First-principles data

FeBaTeO6 in C2 | HSE06 | calculated band gap Eg: 2.02 eV
ordered Ga0.875Al0.125Sb in F-43m | HSE06 | calculated band gap Eg: 0.84 eV
beta-As2Te3 | r²SCAN+rVV10 | calculated band gap Eg: 0.29 eV; vs experiment: As2Te3 (monoclinic, C2/m): band gap 1.0 eV (0 K)
BeZn3S4 in R3m | HSE06 | calculated band gap Eg: 3.88 eV
ScGdSi in I4/mmm | r2SCAN | calculated band gap Eg: 0.00 eV
orthorhombic NaTaO3 in Pnma | HSE06 | calculated band gap Eg: 4.17 eV; vs experiment: band gap 4.0 eV (perovskite, powder, solid-state synthesis at 850 °C)
rhombohedral Bi2Se3 in R-3m | HSE06 | calculated band gap Eg: 0.88 eV; vs experiment: band gap 0.3 eV (quintuple-layer structure, ARPES)
ordered SnSe0.75S0.25 in Pm | HSE06 | calculated band gap Eg: 1.00 eV; vs experiment: SnSe0.75S0.25 (alloy, Pnma): band gap 0.94 eV (300 K)
Y2ReAl3 in P63/mmc | r2SCAN | calculated band gap Eg: 0.00 eV
YCuTe2 in P2/m | r²SCAN+rVV10 | calculated band gap Eg: 0.34 eV; vs experiment: YCuTe2 (low-temperature trigonal, P-3m1): band gap 0.6 eV (ceramic)
gamma-SeO2 | HSE06 | calculated band gap Eg: 5.12 eV
Cr4SiS8 in F-43m | HSE06 | calculated band gap Eg: 1.82 eV
AgHf2N in P63/mmc | HSE06 | calculated band gap Eg: 0.00 eV
MgSb2Te4 in R-3m | HSE06 | calculated band gap Eg: 0.77 eV
MgTe2O5 in Pbcn | PBE0 | calculated band gap Eg: 4.11 eV
Mn2CaAs2 in P-3m1 | HSE06 | calculated band gap Eg: 0.99 eV
CuLa4LiO8 in Cmmm | HSE06 | calculated band gap Eg: 2.68 eV
In2MgF8 in C2/m | HSE06 | calculated band gap Eg: 6.41 eV
RuNb in P4/mmm | r2SCAN | calculated band gap Eg: 0.00 eV
HgAgF6 in P-1 | HSE06 | calculated band gap Eg: 1.31 eV
VTiO4 in C2221 | r²SCAN+U | calculated band gap Eg: 0.14 eV
crednerite (MnCuO2) | r2SCAN | calculated band gap Eg: 0.90 eV
Ba2ZnMoO6 in Fm-3m | DD-RSH-CAM with spin-orbit coupling | calculated band gap Eg: 4.51 eV
Zr3Te2S4 in P3m1 | HSE06 | calculated band gap Eg: 0.00 eV